Within GGA-PBEsol, NaMg2 (Cmcm) is found to have a mean distance from Mg to its 12 nearest neighbours of 3.297 Å.
antifluorite Li2S (Fm-3m) (+1.5% shear strain between [110] and [001]) was studied in HSE, where its theoretical smallest direct gap equals 5.431 eV.
Within GGA-PBEsol, rutile SnO2 is found to have a theoretical smallest direct gap of 0.837 eV. Measurements on SnO2 (P42/mnm) find a band gap of 3.7 eV (n-type).
Within GGA-PBEsol, Pt2CuAl (I-4m2, No. 119) is found to have an elastic constant C33 of 287.0 GPa, an elastic constant C44 of 41.09 GPa, a Drude plasma energy (mean over directions) of 5.736 eV, a Drude plasma energy (in the basal plane) of 4.794 eV, a Drude plasma energy (along c) of 7.263 eV and a resistivity times mean free path, ρλ (mean over directions) of 10.63 10⁻¹⁶ Ω m².
Within GW (G₀W₀@PBE), ZnTe (F-43m, No. 216) is found to have a theoretical smallest direct gap of 2.303 eV. Measurements on it find a band gap of 2.28 eV (298 K).
KYO2 (R-3m, No. 166) was studied in r²SCAN, where its hole mass (harmonic mean over directions) equals 1.120 m_e.
rock-salt LuS was studied in r²SCAN, where its density of states within about 0.2 eV of the Fermi level equals 0.401 states/eV per atom, its mean Fermi velocity equals 9.733 10⁵ m/s, its shear modulus (Hill average) equals 51.57 GPa, its Young's modulus (Hill average) equals 134.0 GPa, its elastic constant C11 equals 280.1 GPa and its elastic constant C12 equals 27.02 GPa.
Within GGA-PBEsol, B2 Mo0.5W0.5 (Pm-3m, No. 221) is found to have a volume of 15.5 Å³ per atom.
TiMoC (P3m1) was studied in RPBE (remark: doubtful: it includes the strain energy of another functional's geometry), where its formation energy equals -0.48 eV per atom.
Within GGA-PBEsol, ordered Al0.5Ga0.5P (R3m, No. 160) is found to have an elastic constant C13 of 43.93 GPa, an elastic constant C33 of 170.4 GPa, an elastic constant C44 of 43.36 GPa, a Poisson's ratio (Hill average) of 0.260, a Vickers hardness (empirical estimate) of 7.429 GPa and a longitudinal speed of sound in a polycrystal of 6.833 km/s.
Within revPBE, rock-salt ZrN (Fm-3m, No. 225) is found to have a density of states within about 0.2 eV of the Fermi level of 0.327 states/eV per atom and a mean Fermi velocity of 10.31 10⁵ m/s.
Within PBE+D3, rock-salt KBr (Fm-3m) is found to have a volume of 36.7 Å³ per atom. Experiment gives KBr (Fm-3m) a volume of 35.94 Å³/atom (diffraction).
ZrTaC2 (P4/mmm) was studied in DFT-LDA, where its density of states within about 0.2 eV of the Fermi level equals 0.281 states/eV per atom and its mean Fermi velocity equals 7.418 10⁵ m/s.
AlB2-type NbB2 (P6/mmm) was studied in PET-OMAD-S (machine-learned potential), where its bulk modulus equals 253 GPa.
Hf2CO (R3m, No. 160) was studied in GGA-PBEsol, where its volume equals 15.0 Å³ per atom.
Within DFT-LDA, Cu3InGa2O6 (C2/m) (remark: doubtful: it includes the strain energy of another functional's geometry) is found to have a formation energy of -1.50 eV per atom.
Within GFN1-xTB (tight binding), Al4PAs3 (I-42m) is found to have a lowest optical phonon at the zone centre (negative if imaginary) of 67.47 cm⁻¹.
Within GGA-PBEsol, LaPb3 (Pm-3m, No. 221) is found to have a volume of 29.1 Å³ per atom. In experiments on it, the volume is 30.16 Å³/atom (diffraction).
NiAgRh2 (I4/mmm, No. 139) was studied in PET-OMat-S (machine-learned potential), where its lowest optical phonon at the zone centre (negative if imaginary) equals 142.9 cm⁻¹.
SiSn (P-6m2) was studied in DFT-LDA (remark: doubtful: the gap is so narrow that the bands may be crossed or inverted), where its theoretical band gap equals 0.09 eV.
Within rSCAN, FeAg (P4/mmm, No. 123) (remark: doubtful: it includes the strain energy of another functional's geometry) is found to have an energy of mixing from Ag and Fe in the Fm-3m structure of -154.1 meV/atom.
Within GGA-PBE, VGa2 (P6/mmm, No. 191) is found to have a theoretical band gap of 0.00 eV.
wurtzite CdSe (P63mc) was studied in PET-OMat-S (machine-learned potential), where its mean lattice thermal conductivity at 300 K equals 8.495 W/(m K), its lattice thermal conductivity across the c axis at 300 K equals 8.024 W/(m K), its lattice thermal conductivity along the c axis at 300 K equals 9.437 W/(m K) and its mean lattice thermal conductivity at 300 K with a single isotope of each element equals 8.677 W/(m K). When it is measured, the thermal conductivity is 9 W/(m K) (300 K, approximate), the thermal conductivity is 6.2 W/(m K) (hexagonal, point group 6mm, single crystal, in the basal plane, 293 K) and the thermal conductivity is 6.9 W/(m K) (hexagonal, single crystal, along c).
ordered Ta0.5Nb0.5P (P-6m2, No. 187) was studied in r²SCAN, where its theoretical band gap equals 0.00 eV.
K3Ba (Fm-3m, No. 225) was studied in GGA-PBEsol, where its formation energy equals 0.14 eV per atom.
AlB2N2P (P3m1) (+0.75% biaxial strain in the (0001) plane) was studied in PET-OMat-S (machine-learned potential), where its energy relative to the unstrained cell equals 1.499 meV/atom and its mean in-plane stress, positive in tension equals 3.296 GPa.
Within GGA-PBEsol, rock-salt TiC (Fm-3m, No. 225) (biaxially strained by +1.6% in the (110) plane) is found to have a volume of 10.1 Å³ per atom. As measured, unstrained TiC (Fm-3m) has a volume of 10.13 Å³/atom (diffraction).
Within rev-vdW-DF2, ordered GeS0.5Te0.5 (R3m, No. 160) (biaxially strained by +0.5% in the (0001) plane) is found to have a bulk modulus of 39 GPa.
Within GGA-PBEsol, ordered AlP0.5As0.5 (P-4m2, No. 115) is found to have an elastic Debye temperature of 442.6 K.
Within DFT-LDA, B1 SrS ([111] axis strained uniaxially by +1.2%) is found to have a mean electron effective mass of 0.39 electron masses.
InAl2P3 (P3m1, No. 156) was studied in PET-MAD-S 1.6+D3(BJ) (machine-learned potential), where its volume equals 21.9 Å³ per atom.
ordered Ga0.5Al0.5N (R3m, No. 160) was studied in GLLB-SC, where its mean electron effective mass equals 0.24 electron masses.